First-principles data

## tetragonal Si2GeC (No. 115)
optB88-vdW results
average volume per atom: 15.5 Å^3/atom

## HfNb2Zr2N5 (Cm)
SevenNet-0 (machine-learned potential) results
average volume per atom: 11.8 Å^3/atom

## orthorhombic lithium metagermanate (No. 36)
rigid-ion Morse (force field) results
average volume per atom: 11.0 Å^3/atom
measured: volume 10.66 Å³/atom (diffraction)

## cubic cobalt (No. 225)
SevenNet-l3i5 (machine-learned potential) results
average volume per atom: 10.9 Å^3/atom
measured: volume 11.13 Å³/atom (diffraction)